| Compound | Symmetry | Theory | Remark | Highest Γ-point phonon frequency [cm^-1] | experiment |
|---|---|---|---|---|---|
| Ag2NiMnO4 | P2/c, monoclinic | r2SCAN+U | without LO-TO splitting | 641 | - |
| HgBeSe2 | I-42d, tetragonal | r2SCANh | without LO-TO splitting | 488 | - |
| X2-Sc2SiO5 | C2/c | r2SCAN | without LO-TO splitting | 1015 | - |
| Ba3In4O9 | R32, rhombohedral | r2SCAN0 | without LO-TO splitting | 714 | - |
| spinel MgIn2O4 | Fd-3m | r2SCAN | without LO-TO splitting | 597 | - |
| Cd3BeTe4 | P-43m, cubic | HSEsol | without LO-TO splitting | 410 | - |
| Sm3AlO6 | Cmc2_1, orthorhombic | r2SCAN | without LO-TO splitting | 739 | - |
| Bi2SiO5 | Cmc21 | r2SCAN | without LO-TO splitting | 1032 | - |
| Na2BaGeTe4 | I-42m, tetragonal | HSE06 | without LO-TO splitting | 225 | - |
| C-type gallium metaphosphate | Cc, monoclinic | r2SCAN | without LO-TO splitting | 1340 | - |
| Sr2Zn2As3 | C2/m, monoclinic | r2SCAN | without LO-TO splitting | 241 | - |
| Pb3TiO5 | P21 | r2SCANh | without LO-TO splitting | 782 | - |
| lithium chlorosulfonate | C2/m, monoclinic | r2SCANh | without LO-TO splitting | 1331 | - |
| Ge(SeO3)2 | P2_1/c, monoclinic | r2SCANh | without LO-TO splitting | 886 | - |
| TbCrO4 | I41/amd | HSE06 | without LO-TO splitting | 924 | - |
| Li2ZnNb4O12 | P1, triclinic | r2SCAN | without LO-TO splitting | 906 | - |
| Bi4ZnO9 | P2/c, monoclinic | r2SCAN | without LO-TO splitting | 629 | - |
| AlGeO3 | P-31m | r2SCAN | without LO-TO splitting | 821 | - |
| Ruddlesden-Popper barium orthostannate | - | HSE06 | without LO-TO splitting | 605 | - |
| Ga2Si2O7 | P21/c | HSE06 | without LO-TO splitting | 1198 | - |
| CaSn(BO3)2 | R-3 | r2SCANh | without LO-TO splitting | 1257 | - |
| LiAlMo2O8 | P-1 | HSE06 | without LO-TO splitting | 1041 | - |
| 8H-zinc sulfide | P6_3mc, hexagonal | r2SCANh | without LO-TO splitting | 347 | ZnS (F-43m): highest zone-centre phonon 277 cm⁻¹ (Raman scattering at room temperature) |
| Ca3Sn2O7 | Cmc21 | r2SCANh | without LO-TO splitting | 732 | - |
| Ga2TeS2 | I4_1md, tetragonal | r2SCAN+rVV10 | without LO-TO splitting | 392 | - |
| Ba2Co2AlF11 | P3_2, trigonal | r2SCAN+U | without LO-TO splitting | 705 | - |
| zinc thiogallate | P-42m, tetragonal | r2SCAN | without LO-TO splitting | 354 | - |
| NaCaP | P-62m, hexagonal | r2SCAN0 | without LO-TO splitting | 297 | - |
| orthorhombic gadolinium scandate | - | HSE06 | without LO-TO splitting | 669 | highest zone-centre phonon 669 cm⁻¹ (single crystal, polarized Raman scattering at room temperature) |
| Lu2Si2O7 | C2/m | HSE06 | without LO-TO splitting | 1107 | - |
| orthorhombic samarium aluminate | - | PBE0 | without LO-TO splitting | 760 | - |
| Li4FeSi2O7 | Cc, monoclinic | r2SCAN+U | without LO-TO splitting | 1011 | - |